{"formula": "PbMoCSn", "sg": "Pmm2, no. 25", "xc": "GGA-PBE", "density of states within about 0.2 eV of the Fermi level [states/eV per atom]": 0.641, "mean Fermi velocity [10⁵ m/s]": 3.512}
{"formula": "indium trihydride (InH3)", "sg": "R-3c, no. 167", "case": "using the RuH3 cell parameters", "xc": "GGA-PBEsol", "density of states within about 0.4 eV of the Fermi level [states/eV per atom]": 0.053}
{"formula": "SnWO5", "sg": "I4mm, no. 107", "xc": "GGA-PBEsol", "formation energy [eV/atom]": -1.74}
{"formula": "Hg4GaVO8", "sg": "F222, no. 22", "case": "[001], [010] shear strain component = +5.4%", "xc": "vdW-DF-C09", "remark": "doubtful: the differences between the cells may be largely numerical noise or rounding", "mean electron effective mass [m_e]": 0.40}
{"formula": "Hg4ZnSe5", "sg": "R3m, no. 160", "case": "(0001) plane strained biaxially by +0.5%", "xc": "GGA-PBEsol", "lattice constant a [Å]": 4.291, "lattice constant c [Å]": 52.32, "density [g/cm³]": 7.540, "mean distance to the nearest neighbour [Å]": 2.596, "shortest distance from Zn to its first shell of neighbours [Å]": 2.442, "longest distance from Zn to its first shell of neighbours [Å]": 2.558}
{"formula": "ilmenite-type magnesium metagermanate", "xc": "GGA-PBE", "theoretical band gap [eV]": 4.00, "measured": "MgGeO3 (Pbca): optical gap = 5.68 eV (polycrystal, 295 K, diffuse reflectance)"}
{"formula": "Er14CrSn2As12", "sg": "R3, no. 146", "xc": "GGA-PBE", "volume [Å³/atom]": 23.4}
{"formula": "HfSn3O8", "sg": "P-4m2, no. 115", "xc": "mBJ", "theoretical smallest direct gap [eV]": 2.820}
{"formula": "TaVO4", "sg": "Cmmm, no. 65", "case": "ferromagnetic order", "xc": "GGA-PBE", "net magnetic moment [μB/atom]": 0.33}
{"formula": "delta′-niobium nitride", "sg": "P6_3/mmc, no. 194", "xc": "RPBE", "formation energy [eV/atom]": -1.16, "measured": "NbN (phase not stated): formation enthalpy = -237.7 kJ/mol (298 K)"}
{"formula": "fluorite-type SiO2", "sg": "Fm-3m", "xc": "r²SCAN", "energy relative to the P3221 structure [meV/atom]": 1344}
{"formula": "tin monosulfide (SnS)", "case": "free-standing 2D crystal, -1.5% in-plane biaxial strain", "xc": "PET-OMat-S (machine-learned potential)", "remark": "without LO-TO splitting", "highest zone-center phonon frequency [cm-1]": 290}